Simulation summary

| Compound | Space group | System | Theory | Remark | Result | observed |
|---|---|---|---|---|---|---|
| CaY2AlO | P4/mmm | neutral Va_{Ca}, 30-atom cell, from the pure elements | HSE06 | doubtful: it includes the strain energy of another functional's geometry | defect formation energy 0.39 eV | - |
| ZrWN2 | P-6m2 | neutral W_{Zr}, 32-atom cell, from the pure elements | PBEsol | - | defect formation energy 3.30 eV | - |
| HfS2 | R-3m | 2D sheet, 2 layers | mTASK | - | computed E_g 2.23 eV | bulk HfS2 (1T layered, P-3m1): band gap 2.0 eV |
| HfZrTa2Si2 | - | (100) thin film, about 8 Å thick, with Mo for the outermost Ta | HISS | - | density of states within about 0.2 eV of the Fermi energy 0.423 states/eV per atom; spin polarization ratio near the Fermi energy -2.43 %; max. atomic spin moment m_s 0.311 Bohr magnetons | - |